Formula, Symmetry, Case, Method, Remark, Theoretical bandgap [eV], observed
TlSe-type InGaSe2, I4/mcm, started as I4cm, HSE03, -, 0.00, -
trigonal SnY₄S₇, "P3̄m1, no. 164", under an applied pressure of 0.5 GPa, r2SCAN+rVV10, -, 1.71, -
h-ditungsten trinitride, -, under an applied pressure of 6 GPa, HSE06+D3(BJ), -, 0.00, -
orthorhombic Nb₂PtLi₃, "Pmm2, no. 25", -, SCAN, -, 0.00, -
orthorhombic Sc₄BiSe₃, "Pmmm, no. 47", -, HLE17, -, 0.00, -
hexagonal LaFCl₂, "P6₃/mmc, no. 194", -, LDA (VWN), -, 4.02, -
monoclinic BeHgZnCdS₄, "Cm, no. 8", -, DFT-HSE06, -, 2.25, -
cubic SiH₄ (silicon tetrahydride), "I4̄3m, no. 217", -, HLE17, -, 8.87, -
trigonal KFeO₆Cl, "P312, no. 149", under an applied pressure of 5 GPa, DFT-PBEsol, doubtful: the gap is so narrow that the bands may be crossed or inverted, 0.14, -
S, C2/c, -, HLE16, -, 2.46, S (Fddd): band gap 2.65 eV (direct)
tetragonal ordered In₀.₅Ga₀.₃₇₅Al₀.₁₂₅As, "P4̄m2, no. 115", -, DFT-HSE06, -, 0.86, -
orthorhombic TiSe₃ (titanium triselenide), "Cmcm, no. 63", under an applied pressure of 1 GPa, HSE06+D3(BJ), doubtful, 0.28, -
trigonal TaMoSSe₃, "P3̄m1, no. 164", under an applied pressure of 8 GPa, BEEF-vdW, -, 0.00, -
CrB-type niobium monoboride, "Cmcm, no. 63", +2% (010) biaxial strain, DFT (LDA), -, 0.00, "unstrained NbB (Cmcm): band gap 0 eV (a metal, no gap)"
trigonal Hf₃SSe₂Te₃, "P3m1, no. 156", -0.8% (0001) biaxial strain, OFR2, -, 0.00, -
orthorhombic ordered In₀.₅Ga₀.₅P₀.₅As₀.₅, "Pmm2, no. 25", -0.8% (001) biaxial strain, M08-SO, -, 2.75, -